First-principles data

PBEsol gives Cu2ZrS3 (space group Cc) a volume of 19.3 Å³ per atom.
r2SCAN gives CuInSe2 (copper indium selenide) (space group R-3m) a volume of 20.2 Å³ per atom. When CuInSe2 (I-42d) is measured, the volume is 24.24 Å³/atom (diffraction).
r2SCAN predicts that MnFe2Pb3 (space group Cmmm) has a volume of 21.3 Å³ per atom.
r2SCAN gives TaCoGe2 (space group P4/nmm) a volume of 14.5 Å³ per atom.
r2SCAN+D3(BJ) gives Sc3SiS2 (space group Immm) a volume of 18.4 Å³ per atom.
SevenNet-l3i5 (machine-learned potential) predicts that Bi6O8S (space group R-3) (at 5 GPa) has a volume of 16.6 Å³ per atom.
r2SCAN+rVV10 gives CoGe (cobalt monogermanide) (space group P63/mmc) (started as wurtzite) a volume of 15.9 Å³ per atom.
MACE-MPA-0 (machine-learned potential) predicts that Lu3Al7 (space group Cmmm) has a volume of 19.6 Å³ per atom.